Computed values

Task: estimate the MACE-MPA-0 (machine-learned potential) result for AgAuTi4 (P4/mmm, no. 123).
Answer: cell volume per atom 17.2 Å3/atom

Q: What does PBEsol give for GaAlIn2N3As (Cm, no. 8)?
A: The cell volume per atom is 15.7 Å3/atom.

Q: What does HSE06 give for TiCrC (P4/nmm)?
A: The cell volume per atom is 10.6 Å3/atom.

Q: What does PBEsol give for TiCs2F4Cl2 (C2/m, no. 12) (under 3 GPa)?
A: The cell volume per atom is 20.0 Å3/atom.

Q: What does optB86b-vdW give for ZnFe3 (Pm-3m, no. 221)?
A: The cell volume per atom is 11.8 Å3/atom.

Task: estimate the PET-MAD-S 1.6 (machine-learned potential) result for CsHgInF6 (P312).
Answer: cell volume per atom 21.5 Å3/atom

Task: estimate the optPBE-vdW result for InCa2NaBr6 (R3, no. 146).
Answer: cell volume per atom 33.9 Å3/atom

Q: What does OFR2 give for ordered Si1.5Ge0.5C3 (Cm, no. 8) (+0.75% equibiaxial strain in (100))?
A: The cell volume per atom is 10.3 Å3/atom.

Q: What does HSE03 give for Pt5Ag (C2/m, no. 12)?
A: The cell volume per atom is 15.5 Å3/atom.

Task: estimate the PBEsol result for GeSi6C (P3m1, no. 156).
Answer: cell volume per atom 17.8 Å3/atom

Q: What does r2SCAN give for PdRh3 (I4/mmm, no. 139)?
A: The cell volume per atom is 14.0 Å3/atom.

In experiments on unstrained Ti (P63/mmc), the volume is 17.66 Å³/atom (diffraction).
Task: estimate the spline MEAM (force field) result for α-titanium (under uniaxial strain of +2% in the [0001] direction).
Answer: cell volume per atom 17.6 Å3/atom